DFT results

## TiTa2NiAl8 (space group Fmmm)
r2SCAN results
lattice parameter along the a axis: 7.823 Å
unit-cell parameter b: 7.833 Å
unit cell dimension c: 23.93 Å
density ρ: 6.200 g/cm^3
mean NN distance: 2.692 Å
average bond length from Ti to its 12 closest atoms: 2.783 Å

## Al$_3$Zn$_3$Ta$_2$ (space group Pmmm), In$_\text{Zn}$ defect (next to 4 Al, 4 Ta and 4 Zn), 1 in 12
r2SCAN results
lattice parameter along the a axis: 3.936 Å
unit-cell parameter b: 3.991 Å
unit cell dimension c: 7.804 Å
average of the 12 shortest interatomic distances from the doping site: 2.853 Å
ΔV$_{atom}$/V$_{atom}$: 1.687 %

## AuIr$_2$La$_2$ (space group P2/m)
r2SCAN results
lattice parameter along the a axis: 4.060 Å
unit-cell parameter b: 4.029 Å
unit cell dimension c: 7.493 Å
density ρ: 12.10 g/cm^3
mean NN distance: 2.801 Å
average bond length from Ir to its 7 closest atoms: 2.853 Å

## CuPt$_7$ (space group Fm-3m), Sb$_\text{Cu}$ defect, 1 in 4
r2SCAN results
lattice parameter along the a axis: 7.849 Å
average of the 12 shortest interatomic distances from the doping site: 2.825 Å
ΔV$_{atom}$/V$_{atom}$: 1.696 %

## Ta2V3Rh (space group P63/mmc)
r2SCAN results
lattice parameter along the a axis: 4.989 Å
unit cell dimension c: 8.335 Å

## In$_3$AgP$_2$Se$_2$ (space group P-4m2), Cd$_\text{In}$ defect (next to 4 P), 1 in 12
r2SCAN results
lattice parameter along the a axis: 4.186 Å
unit cell dimension c: 12.23 Å
average of the 4 shortest interatomic distances from the doping site: 2.556 Å
ΔV$_{atom}$/V$_{atom}$: -0.386 %

## NiSi (space group Pmmn)
r2SCAN results
remark: doubtful: the k-mesh, or the interpolation on it, may be too coarse
lattice parameter along the a axis: 2.950 Å
unit-cell parameter b: 3.282 Å
experiment: a = 3.021 Å (synchrotron powder XRD, on the paper's own axes)

## TiZr$_2$S$_2$Se$_4$ (space group P3m1), Nb$_\text{Zr}$ defect (next to 6 Se), 1 in 8
r²SCAN+D3(BJ) results
lattice parameter along the a axis: 3.642 Å
unit cell dimension c: 18.03 Å
average of the 6 shortest interatomic distances from the doping site: 2.609 Å
ΔV$_{atom}$/V$_{atom}$: -1.632 %

## 2H-AlCuO$_2$, Pd$_\text{Cu}$ defect, 1 in 8
r2SCAN results
lattice parameter along the a axis: 2.841 Å
unit cell dimension c: 11.40 Å
average of the 2 shortest interatomic distances from the doping site: 1.995 Å
ΔV$_{atom}$/V$_{atom}$: 0.669 %

## α-Cu3V2O8 (space group P-1), Ru substituting for V, 1 in 4
r2SCAN results
remark: doubtful
lattice parameter along the a axis: 5.173 Å
unit-cell parameter b: 5.360 Å
unit cell dimension c: 6.581 Å
average of the 4 shortest interatomic distances from the doping site: 1.795 Å
ΔV$_{atom}$/V$_{atom}$: 1.403 %

## AlMnCa$_2$O$_5$ (space group Cm), Si$_\text{Al}$ defect, 1 in 4
r2SCAN results
lattice parameter along the a axis: 7.660 Å
unit-cell parameter b: 14.85 Å
unit cell dimension c: 5.281 Å
average of the 4 shortest interatomic distances from the doping site: 1.647 Å
ΔV$_{atom}$/V$_{atom}$: 1.451 %

## AlN (space group P4$_2$/mnm)
r2SCAN results
lattice parameter along the a axis: 5.282 Å
unit cell dimension c: 3.098 Å
density ρ: 3.150 g/cm^3
mean NN distance: 1.862 Å
average bond length from Al to its 4 closest atoms: 1.886 Å
experiment: AlN (P63mc): density = 3.3 g/cm³ (ceramic, 99% purity)

## Ir$_4$WTa$_3$ (space group Pmmm), Au$_\text{Ir}$ defect (next to 4 Ir, 6 Ta and 2 W), 1 in 16
r2SCAN results
lattice parameter along the a axis: 3.907 Å
unit-cell parameter b: 3.989 Å
unit cell dimension c: 8.039 Å
average of the 12 shortest interatomic distances from the doping site: 2.837 Å
ΔV$_{atom}$/V$_{atom}$: 0.390 %

## In$_5$Hf$_4$Mg (space group P4/mmm)
r2SCAN results
lattice parameter along the a axis: 3.109 Å
unit cell dimension c: 22.27 Å

## OsSbTe (space group P2$_1$/c)
HSE06 results
lattice parameter along the a axis: 6.606 Å
unit-cell parameter b: 6.524 Å
unit cell dimension c: 6.677 Å
density ρ: 11.08 g/cm^3
mean NN distance: 2.616 Å
β angle of the conventional unit cell: 113.7 deg
experiment: density = 10.96 g/cm³ (arsenopyrite type, 298 K, X-ray density)

## AlCoU (space group P-62m), Si$_\text{Al}$ defect, 1 in 9
PBEsol results
lattice parameter along the a axis: 6.435 Å
unit cell dimension c: 3.970 Å
average of the 12 shortest interatomic distances from the doping site: 2.758 Å
ΔV$_{atom}$/V$_{atom}$: -0.495 %

## cubic Sc$_2$O$_3$, Sn$_\text{Sc}$ defect (site 2 of 2), 1 in 16
HSE06 results
lattice parameter along the a axis: 9.870 Å
average of the 6 shortest interatomic distances from the doping site: 2.213 Å
ΔV$_{atom}$/V$_{atom}$: 1.381 %

## NpSi (space group Cmcm)
r2SCAN results
lattice parameter along the a axis: 3.532 Å
unit-cell parameter b: 11.62 Å
unit cell dimension c: 6.855 Å
density ρ: 12.52 g/cm^3
mean NN distance: 2.374 Å
shortest interatomic distance: 2.334 Å

## ordered In$_{0.5}$Ga$_{0.5}$Se$_{0.75}$Te$_{0.25}$, 2D slab
r2SCAN results
lattice parameter along the a axis: 3.986 Å
unit-cell parameter b: 6.882 Å
geometric thickness (center to center of the outermost atoms): 5.227 Å

## Ti$_3$S$_5$Te (space group P3m1)
r²SCAN+D3(BJ) results
lattice parameter along the a axis: 3.453 Å
unit cell dimension c: 17.70 Å

## Ti$_2$HfO$_6$ (space group P1)
HSE06 results
lattice parameter along the a axis: 14.42 Å
unit-cell parameter b: 3.062 Å
unit cell dimension c: 4.766 Å

## BaAu2Ga2 (space group P4/nmm), Al substituting for Ga (4-fold site), 1 in 16
r2SCAN results
lattice parameter along the a axis: 4.678 Å
unit cell dimension c: 10.43 Å
average of the 4 shortest interatomic distances from the doping site: 2.638 Å
ΔV$_{atom}$/V$_{atom}$: -0.042 %

## Hg$_2$PCl$_2$ (space group C2/m), Ag$_\text{Hg}$ defect (next to 1 Cl and 1 P), 1 in 12
r2SCAN results
lattice parameter along the a axis: 8.707 Å
unit-cell parameter b: 7.978 Å
unit cell dimension c: 7.716 Å
average of the 2 shortest interatomic distances from the doping site: 2.432 Å
ΔV$_{atom}$/V$_{atom}$: -0.638 %

## LuPo (space group Fm-3m), La$_\text{Lu}$ defect, 1 in 16
r2SCAN results
lattice parameter along the a axis: 6.244 Å
average of the 6 shortest interatomic distances from the doping site: 3.242 Å
ΔV$_{atom}$/V$_{atom}$: 1.570 %